When SnSi11 (space group C222, no. 21) is calculated with DFT-PBEsol, the theoretical width of the largest electronic gap close to EF is 0.341 eV and the theoretical E_LUMO − E_HOMO is 0.341 eV. We ran MS0 on a neutral rhodium antisite on the ruthenium site (Rh_Ru) in RuRh3 (space group I4/mmm, no. 139) (32-atom simulation cell) and found that its density of electronic states g(E) within roughly 0.4 eV on either side of the Fermi level is 1.113 states/eV per atom. When ZnGaNO(010) surface (space group Pmc21, no. 26) (5.6 Å slab) is calculated with HLE17, the electron affinity χ is 4.76 eV. We ran DFT-PBEsol on a neutral vacant phosphorus site (Va_P) (site 3 of 3) in ordered InP0.375Sb0.625 (space group R3m, no. 160) (48-atom supercell, referenced to the pure elements) (remark: doubtful: it relaxed to a cell whose proportions differ from the given one's by over 8%) and found that its formation energy is 2.16 eV. We ran hybrid DFT (HSE06) on MoNiCu2(110) surface (space group P4mm, no. 99) (9.1 Å slab) and found that its density of electronic states g(E) within roughly 0.2 eV on either side of the Fermi level is 0.510 states/eV per atom. When a lead atom occupying a platinum lattice site (Pb_Pt) in 1T-platinum diselenide (on 1 of 9 sublattice sites) is calculated with rev-vdW-DF2 (remark: doubtful: it relaxed to a cell whose proportions differ from the given one's by over 8%), the substitutional energy is 1.24 eV. When YScO4(010) surface (space group Cm, no. 8) (8.9 Å slab) is calculated with DFT-PBEsol, the ionisation energy is 4.20 eV. We ran optPBE-vdW on a nanosheet of ordered Hf0.4Zr0.4Ti0.2Se2 (space group Cm, no. 8) (1L) and found that its theoretical E_gap is 0.23 eV. When neutral interstitial indium (In_i) in In3PSb2 (space group P-3m1, no. 164) (24-atom simulation cell) is calculated with HISS, the density of electronic states g(E) within roughly 0.4 eV on either side of the Fermi level is 0.339 states/eV per atom. When MnBi2S4 (space group P-1, no. 2) is calculated with DFT (r2SCAN) (remark: not the ground state), the highest spin magnetic moment among all atomic sites is 4.482 μB. As measured, undoped Ca3SiO (Imma) has a band gap of 0.87 eV (powder, diffuse reflectance). When a phosphorus atom occupying an oxygen lattice site (P_O) in Ca3SiO (space group Imma, no. 74) (on 1 of 6 sublattice sites) is calculated with hybrid DFT (HSE06), the theoretical width of the largest electronic gap close to EF is 0.751 eV and the theoretical E_LUMO − E_HOMO is 0.000 eV. When TaAu5 (space group P4/mmm, no. 123) is calculated with DFT-PBEsol, the density of electronic states g(E) within roughly 0.4 eV on either side of the Fermi level is 0.439 states/eV per atom. When the (001) surface of Ir6NiGa5 (space group Immm) (12.7 Å film) is calculated with hybrid DFT (HSE06), the density of electronic states g(E) within roughly 0.2 eV on either side of the Fermi level is 0.233 states/eV per atom, the spin polarization near the Fermi level is 11.85 % and the highest spin magnetic moment among all atomic sites is 1.285 μB. When HgAs2 (space group P-3m1) is calculated with DFT-PBEsol (remark: without LO-TO splitting), the highest optical phonon frequency at Γ is 231 cm-1. We ran hybrid DFT (HSE06) on a (100)-oriented slab of LaPtRhGe2 (slab thickness of about 8 Å, indexed in the ordered cell, Pt atoms nearest the surface replaced with Ni) and found that its theoretical E_gap is 0.00 eV. When a neutral vacant zinc site (Va_Zn) (site 1 of 3) in Ba4PdZn3 (space group Pmm2, no. 25) (32-atom supercell, referenced to the pure elements) is calculated with hybrid DFT (HSE06) (remark: doubtful: it includes the strain energy of another functional's geometry), the formation energy is 0.54 eV. We ran DFT-PBEsol on Mg3LuSc2N3O3 (space group C2/m, no. 12) and found that its longitudinal wave speed cL in a polycrystal is 8.132 km s⁻¹, its transverse acoustic velocity vT in polycrystalline form is 5.012 km s⁻¹ and its Debye characteristic temperature from elastic data is 742.7 K. When lithium (space group Im-3m, no. 229) is calculated with mBEEF, the density of electronic states g(E) within roughly 0.4 eV on either side of the Fermi level is 0.439 states/eV per atom. We ran rVV10 on a phosphorus atom occupying a sulfur lattice site (P_S) in ordered MoS0.5SeTe0.5 (space group P-6m2, no. 187) (P doping level: 12.5%) and found that its theoretical E_LUMO − E_HOMO is 0.000 eV. When a calcium atom occupying a hafnium lattice site (Ca_Hf) (13-fold site) in Hf5Te4 (space group I4/m, no. 87) (on 1 of 15 sublattice sites) is calculated with PET-OMat-S (machine-learned potential), the substitutional energy is 0.07 eV. We ran DFT (LDA) on a neutral vacant bromine site (Va_Br) (site 2 of 3) in Rb2CuBr3 (space group Pnma, no. 62) (48-atom supercell, referenced to the pure elements) (remark: doubtful: it includes the strain energy of another functional's geometry) and found that its formation energy is 4.29 eV. When Sc5IrPt4(110) surface (space group P4/mmm, no. 123) (9.3 Å slab) is calculated with DFT (r2SCAN), the surface energy γ is 1.36 J m-2. When a lead atom occupying a gold lattice site (Pb_Au) in beta-Ti3Au (space group Pm-3n, no. 223) (on 1 of 8 sublattice sites) is calculated with DFT-PBEsol, the substitutional energy is 1.00 eV. When Mg5Ag6Al (space group C2/m, no. 12) is calculated with r2SCAN+SOC, the density of electronic states g(E) within roughly 0.4 eV on either side of the Fermi level is 0.254 states/eV per atom. We ran r2SCAN+D3(BJ)+SOC on TaW4Mo (space group P-3m1, no. 164) and found that its density of electronic states g(E) within roughly 0.4 eV on either side of the Fermi level is 0.387 states/eV per atom. We ran DFT (r2SCAN) on Cs2LiCrBr6 (space group P-3m1, no. 164) and found that its theoretical E_gap is 2.13 eV. We ran DFT (r2SCAN) on Hf4C3N (space group P4/mmm, no. 123) and found that its mean atomic volume is 12.3 Å3/atom. When NbWMo2Te8 (space group P-6m2) is calculated with HSEsol, the density of electronic states g(E) within roughly 0.4 eV on either side of the Fermi level is 0.239 states/eV per atom. When a neutral indium antisite on the palladium site (In_Pd) (site 1 of 4) in Pd9CuIn2 (space group P4/mmm, no. 123) (24-atom simulation cell) is calculated with DFT (LDA), the density of electronic states g(E) within roughly 0.4 eV on either side of the Fermi level is 0.773 states/eV per atom. We ran DFT-PBEsol on V2Pd5(001) surface (space group C2/c, no. 15) (3.5 Å slab) and found that its work function is 4.19 eV. When a manganese atom occupying a silicon lattice site (Mn_Si) in chalcopyrite magnesium silicon arsenide (on 1 of 8 sublattice sites) is calculated with hybrid DFT (HSE06) (remark: doubtful: it includes the strain energy of another functional's geometry), the substitutional energy is 1.48 eV. When NiPdTl12 (space group I4/mmm, no. 139) is calculated with DFT (LDA), the density of electronic states g(E) within roughly 0.4 eV on either side of the Fermi level is 0.514 states/eV per atom.